compound  space group  system  theory  remark  result  measured
Al₂In₆P₇Sb  R3m  v(In)× (site 6 of 6), calculated in a cell of 48 atoms  LC-ωPBE  doubtful  calculated widest band gap in the vicinity of the Fermi level 1.111 eV  -
orthorhombic ZnGeN₂  Pna2₁  Si(N) (site 1 of 2), 1/16 substitution  HSE06  -  calculated widest band gap in the vicinity of the Fermi level 1.287 eV; calculated E_LUMO − E_HOMO 1.287 eV; total spin moment per cell 1 μB; largest on-site spin moment 0.256 μB  undoped ZnGeN2 (Pna21): band gap 3.2 eV
cotunnite HfO2  Pnma  Gd substituting for Hf, 6.25% Gd  HSE06  -  calculated widest band gap in the vicinity of the Fermi level 4.671 eV; calculated E_LUMO − E_HOMO 0.000 eV; total spin moment per cell 6 μB; largest on-site spin moment 6.837 μB  undoped HfO2 (amorphous): band gap 5.7 eV (electron energy loss spectroscopy)
SbGaS₂Te  Cc  -  HSE06  -  calculated widest band gap in the vicinity of the Fermi level 1.673 eV; calculated E_LUMO − E_HOMO 1.673 eV  -
BaGe₂As₂  P4₂mc  -  r²SCAN  -  calculated widest band gap in the vicinity of the Fermi level 0.430 eV; calculated E_LUMO − E_HOMO 0.430 eV  -
Mo₃WS₆Te₂  Pm  Hᵢ×, calculated in a cell of 24 atoms  HSE06  -  calculated widest band gap in the vicinity of the Fermi level 0.841 eV; calculated E_LUMO − E_HOMO 0.000 eV  -
Zr₂TiSe₆ (zirconium titanium selenide)  -  v(Se)× in a sheet, calculated in a cell of 36 atoms  HSE06  -  calculated widest band gap in the vicinity of the Fermi level 1.131 eV; calculated E_LUMO − E_HOMO 0.000 eV  -
ordered CdS₀.₈₇₅Se₀.₁₂₅  R3m  Hᵢ×, calculated in a cell of 48 atoms  HSE06  doubtful: the k-mesh, or the interpolation on it, may be too coarse  calculated widest band gap in the vicinity of the Fermi level 1.623 eV  -
In₃Ga₂Al₂As₇ (indium gallium aluminum arsenide)  I-4m2  -  PBEsol  -  calculated widest band gap in the vicinity of the Fermi level 0.285 eV; calculated E_LUMO − E_HOMO 0.285 eV  -
Hg₃Cd₄Se₃Te₄  Cm  v(Te)× (site 4 of 4), calculated in a cell of 42 atoms  HSE06  -  calculated widest band gap in the vicinity of the Fermi level 0.524 eV; calculated E_LUMO − E_HOMO 0.524 eV  -
RbLiCdS₂ (rubidium lithium cadmium sulfide)  I-4m2  Na(Li), 1/5 substitution  HSE06  -  calculated widest band gap in the vicinity of the Fermi level 2.947 eV; calculated E_LUMO − E_HOMO 2.947 eV  -
Be₃Sr₃LiB₃O₉F₄  R3m  Cl(F) (3-fold site), 1/8 substitution  PBEsol  -  calculated widest band gap in the vicinity of the Fermi level 4.870 eV; calculated E_LUMO − E_HOMO 4.870 eV  -
CaSb₂S₄  P1  Bi(Sb) (site 3 of 4), 1/8 substitution  PBEsol  -  calculated widest band gap in the vicinity of the Fermi level 1.212 eV; calculated E_LUMO − E_HOMO 1.212 eV  -
ZrS₃ (zirconium sulfide)  P2₁/m  I(S) (site 2 of 3), 1/24 substitution  HSE06+D3(BJ)  doubtful: a missing or small moment may come from starting with too little spin, or none  calculated widest band gap in the vicinity of the Fermi level 0.347 eV; calculated E_LUMO − E_HOMO 0.000 eV; total spin moment per cell 0.000 μB; largest on-site spin moment 0.000 μB  undoped ZrS3 (ZrSe3 type, P21/m): optical gap 2.08 eV (single crystal, indirect exciton gap, E perpendicular to b, optical absorption)
Zn₅Hg₃SSe₇  Pm  In(Hg) (next to 4 Se), 1/6 substitution  SCAN+rVV10  -  calculated widest band gap in the vicinity of the Fermi level 0.550 eV; calculated E_LUMO − E_HOMO 0.000 eV  -
Al5NP4  I-4  neutral P vacancy, 30-atom cell  RS-DDH  -  calculated widest band gap in the vicinity of the Fermi level 0.873 eV; calculated E_LUMO − E_HOMO 0.632 eV; total spin moment per cell 1 μB; largest on-site spin moment 0.069 μB  -
wolframite-type NiMoO4  P2/c  Pb substituting for Ni, 1 in 4  HSE06  not the ground state  calculated widest band gap in the vicinity of the Fermi level 2.252 eV; calculated E_LUMO − E_HOMO 2.252 eV; total spin moment per cell 6 μB; largest on-site spin moment 1.770 μB  undoped NiMoO4 (P2/c): band gap 1.7 eV (polycrystal, 295 K, optical reflectance edge)
FrPbF₃ (francium lead fluoride)  R3c  v(F)×, calculated in a cell of 30 atoms  TASK  -  calculated widest band gap in the vicinity of the Fermi level 2.206 eV; calculated E_LUMO − E_HOMO 1.947 eV  -
KCNSe  P21/c  Rb substituting for K, 1 in 8  HSE06  -  calculated widest band gap in the vicinity of the Fermi level 4.670 eV; calculated E_LUMO − E_HOMO 4.670 eV  -
Ag2CO3  P21/m  As substituting for C, 25% As  HSE06  -  calculated widest band gap in the vicinity of the Fermi level 1.022 eV; calculated E_LUMO − E_HOMO 0.000 eV  undoped Ag2CO3 (monoclinic, P21/m): band gap 2.5 eV
In₂CdGeO₆  R3  Neᵢ×, calculated in a cell of 40 atoms  r²SCAN  -  calculated widest band gap in the vicinity of the Fermi level 1.651 eV; calculated E_LUMO − E_HOMO 1.651 eV  -
Zn₂Cd₂Se₃Te  Pm  Te(Zn)× (site 2 of 4), calculated in a cell of 32 atoms  HSE06  -  calculated widest band gap in the vicinity of the Fermi level 0.812 eV; calculated E_LUMO − E_HOMO 0.812 eV  -
Li2LaAlO4  I-42m  -  HSE06  -  calculated widest band gap in the vicinity of the Fermi level 6.621 eV; calculated E_LUMO − E_HOMO 6.621 eV  -
ordered In₀.₆Al₀.₄Sb  Cm  -  HSE06  -  calculated widest band gap in the vicinity of the Fermi level 0.902 eV; calculated E_LUMO − E_HOMO 0.902 eV  -
Sr3CaO4  Pm-3m  As substituting for O (next to 2 Ca and 4 Sr), 1 in 16  mBEEF  -  calculated widest band gap in the vicinity of the Fermi level 2.330 eV; calculated E_LUMO − E_HOMO 0.384 eV  -
Ga4BAs5  I-4  neutral B interstitial, 40-atom cell  AM05  -  calculated widest band gap in the vicinity of the Fermi level 0.996 eV; calculated E_LUMO − E_HOMO 0.000 eV  -
Ga8PAs4Sb3  Cm  -  CAM-B3LYP+SOC  -  calculated widest band gap in the vicinity of the Fermi level 2.834 eV; calculated E_LUMO − E_HOMO 2.834 eV  -
GaTaO₄ (gallium tantalum oxide)  Pnc2  -  DD-r²SCANH  -  calculated widest band gap in the vicinity of the Fermi level 5.887 eV; calculated E_LUMO − E_HOMO 5.887 eV  GaTaO4 (P2/c): band gap 4.61 eV (powder, diffuse reflectance)
Fr₂NiCl₆ (francium nickel chloride)  Fm-3m  -  r²SCAN+rVV10  -  calculated widest band gap in the vicinity of the Fermi level 0.958 eV; calculated E_LUMO − E_HOMO 0.958 eV  -
Sn₂TiO₄ (tin titanium oxide)  P4₂/mbc  -  DD-r²SCANH  -  calculated widest band gap in the vicinity of the Fermi level 2.198 eV; calculated E_LUMO − E_HOMO 2.198 eV  optical gap 1.5 eV (roughly, the onset of the photovoltage, at an unstated temperature, by surface photovoltage spectroscopy, on a powder)
SrAc2S2H4  I4/mmm  neutral Sr-on-Ac antisite, 45-atom cell  HSE06  -  calculated widest band gap in the vicinity of the Fermi level 2.227 eV; calculated E_LUMO − E_HOMO 0.000 eV  -
Pd₃ZnO₆ (palladium zinc oxide)  Cmmm  -  r²SCAN+D3(BJ)-ATM  -  calculated widest band gap in the vicinity of the Fermi level 0.290 eV; calculated E_LUMO − E_HOMO 0.290 eV  -